Simulation summary

compound  space group  method  cell volume per atom [A^3/atom]  experimental value
Rb2Na9LiO6  #115  DFT (r2SCAN)  15  -
MgMn19O20  #12  r2SCAN+U  11  -
ε-zirconium(II) hydride  -  DFT (r2SCAN)  9  volume = 9.13 Å³/atom (diffraction)
KCdInSb2  #119  HSEsol  32  -
CaCu2TeBr2  #14  HSEsol  27  -
TiAl2  Cmmm  DFT-PBE  16  volume = 16.09 Å³/atom (diffraction)
NiCoO3  #166  DFT (r2SCAN)  10  -
CeOsGe  P4/nmm  DFT (r2SCAN)  21  -
Na2Ti3Br8  #160  r2SCAN+rVV10  26  -
MnOF2  P4/mbm  r2SCAN+U  13  -
Ba2WO5  #107  DFT (r2SCAN)  19  -
CuNi4O8  #8  DFT (r2SCAN)  9  -